crystal, symmetry, system, functional, remark, magnetic moment [μB/atom], measured
Heusler Co₂MnGa, Fm3̄m, ε_biax = -1% in the (111) plane, N12, -, 1.01, "unstrained Co2MnGa (L21, Fm-3m): saturation moment per atom = 1.01 μB (spontaneous magnetisation at 4.2 or 5 K)"
Ti3NbCu2, P4/mmm, on the lattice of Ti3NbPd2, optB86b-vdW, -, 0.18, -
Ba₂TiMnO₆, Fm3̄m, -, WC, not the ground state, 0.30, -
Rh₂AgCu₃, P4/mmm, -, r2SCAN, -, 0.27, -
pyrochlore Lu2V2O7, Fd-3m, -2.4% uniaxial strain along [110], HSE06, -, 0.18, "Lu2V2O7 (Fd-3m): net moment = 0.176 μB/atom (at 5 K, by magnetisation measurements, on a polycrystal)"
Fe₄Ag₅, I4/mmm, fixed Fe₄Pt₅ cell, v2-sregTM, -, 1.19, -
LaEuPo₂, P4/mmm, strained +2.25% in shear between [001] and [100], HSE06, -, 1.76, -
TaFeNiAl, F4̄3m, fixed TaFeIrAl cell, mBEEF, -, 0.50, -
CaTi₂Cu₃, P4/mmm, -, MS1, -, 0.30, -
NiWO₄, P2/c, ε_biax = +2% in the (001) plane, HSE06, not the ground state, 0.33, -
ScMnPt2, I4/mmm, on the lattice of TiMnPt2, r2SCAN, -, 1.07, -
A15 Fe, -, ε_biax = -1.2% in the (001) plane, PBEsol+SOC, doubtful: the result may owe much to the strain of another method's geometry, 2.25, unstrained Fe (bcc α): saturation moment per atom = 2.2 μB
CrIr₃, Pm3̄m, ε_biax = +1.5% in the (110) plane, LDA (VWN), -, 0.29, -
CrSn₄, Im3̄m, -, LAK, -, 0.61, -
Mn₂N, Pnnm, -, LDA, -, 1.24, -
BaVF6, R-3m, -, PBEsol+U+SOC, -, 0.12, -
IrCo₂Ga₃, P4/mmm, -, HSE03, -, 0.36, -
NbNi2Ga, Fm-3m, on the lattice of VNi2Ga, WC, -, 0.00, -
Ni₂SiO₄ spinel, -, ε_biax = -1.5% in the (111) plane, HSE06, -, 0.57, -
Sr₂MnTeO₆, Fm3̄m, -, SCAN, not the ground state, 0.22, -
YCo₂SiAs, I4mm, fixed YCo₂SiP cell, HSE06, -, 0.31, -
Sc₂V₂O₇, C2/m, -, HSE06, -, 0.18, -
VSeCl, P2₁/m, -, LDA, doubtful: the result may owe much to the strain of another method's geometry, 0.06, -
Fe₅Ni, P4/mmm, -, r2SCAN, not the ground state, 2.41, -
MgYCo4, F-43m, -, rVV10, -, 0.76, -
Sc₂Mn₂CoNi₃, Fmmm, -, r2SCAN, -, 1.20, -
CrSiTe₃, R3̄, "uniaxial ε_[11̄00] = +2.4%, ε⊥ = 0", HISS, -, 0.60, "unstrained CrSiTe3 (R-3): saturation moment per atom = 0.572 μB (single crystal, 2 K, SQUID magnetometry)"
MnPd2Pt, P4/mmm, -, HSE06, -, 1.35, -
EuOH, R3̄m, ε_biax = -3% in the (0001) plane, HSE06, -, 2.00, -
Co4Ni, Immm, -, vdW-DF-cx, -, 1.42, -
KSmSe2, R-3m, at 1.5 GPa, SCAN+rVV10, -, 1.25, -
Fe₆SnPb₅, Imm2, -, r2SCAN, -, 1.32, -